Calculated properties

* S3Se5W4 [P3m1, #156]: LDA computed Eg^dir 0.991 eV
* 3R-molybdenum disulfide [R3m, #160], under uniaxial strain of -1.5% in the [11-20] direction: HSE06+D3(BJ) computed Eg^dir 2.276 eV
* LaTaO4 [Cmc21], +1.5% biaxial strain in the (100) plane: DD-RSH-CAM computed Eg^dir 6.571 eV
* Ba2C4CaCdO12 [Pm, #6]: HSE06 computed Eg^dir 5.654 eV
* mercury selenide [Pnma, #62], biaxially strained by -0.75% in the (100) plane: HSE06+D3(BJ) computed Eg^dir 0.803 eV, energy difference ΔE with respect to the unstrained lattice 0.669 meV atom⁻¹, avg. in-plane stress (+ = tension) -0.504 GPa [lab value: unstrained HgSe (F-43m): band gap 0.0 eV (zero-gap material)]
* Cs4Li4Te3S [I4mm]: HSE06 computed Eg^dir 3.105 eV
* Ca3S4Sb2Te2 [R-3m, #166], biaxially strained by -0.75% in the (0001) plane: TPSS computed Eg^dir 1.173 eV
* lanthanum sulfide [R-3, #148]: RS-DDH computed Eg^dir 3.989 eV [lab value: La2S3 (γ, Th3P4-defect structure, I-43d): optical gap 2.8 eV]
* strontium sulfide [P6_3/mmc, #194]: PBEsol computed Eg^dir 2.666 eV [lab value: SrS (phase not stated): smallest direct gap 4.83 eV (2 K, at X)]
* rhombohedral alite (tricalcium silicate): TASK computed Eg^dir 5.561 eV
* CuRbTe [P6_3/mmc, #194], using the KCuTe cell parameters: HSE06 computed Eg^dir 1.869 eV
* delafossite copper gallium oxide [R-3m, #166]: HSE06 computed Eg^dir 3.796 eV [lab value: CuGaO2 (Pna21): band gap 1.47 eV (powder, diffuse reflectance absorption edge)]
* B4NP3 [Imm2, #44], biaxially strained by +2% in the (010) plane: HSE06 computed Eg^dir 1.205 eV
* Se6TiZr2 [C2/m, #12]: r2SCAN+rVV10 computed Eg^dir 0.312 eV
* Ba2BiNbO6 [R-3], -1% biaxial strain in the (0001) plane: HISS computed Eg^dir 3.677 eV [lab value: Ba2BiNbO6 (double perovskite, R-3): smallest direct gap 3.24 eV (film, UV-vis transmission and reflection)]
* hafnium silicate [F-43m, #216]: r2SCAN0 computed Eg^dir 7.403 eV
* Al2AsGa2N3 [Cmm2, #35], using the Ga2Al2N3P cell parameters: HSE06 computed Eg^dir 0.408 eV
* CdMg3O4 [P-4m2, #115]: evGW0@PBEsol computed Eg^dir 3.624 eV
* In2GaAuO6 [P-1], on the lattice of ScIn2AuO6: HSE06 computed Eg^dir 3.058 eV
* cadmium cyanamide [R-3m, #166]: HSE06 computed Eg^dir 3.696 eV
* Cd3MgSe3Te [P3m1, #156], using the MgZn3Se3Te cell parameters: evGW0@r2SCAN computed Eg^dir 1.692 eV
* BaO8PdV2 [P-3, #147], biaxially strained by -1% in the (11-20) plane: PBEsol computed Eg^dir 1.885 eV
* PbSnTe2 [R3m, #160], under uniaxial strain of +2.4% in the [1-100] direction: HSE06 computed Eg^dir 1.411 eV, energy difference ΔE with respect to the unstrained lattice 2.259 meV atom⁻¹, axial stress under uniaxial loading (tensile positive) 0.864 GPa
* CdHgMg2Se5Zn [Cm, #8], using the Mg2CdHgZnS5 cell parameters: HSE06 computed Eg^dir 2.393 eV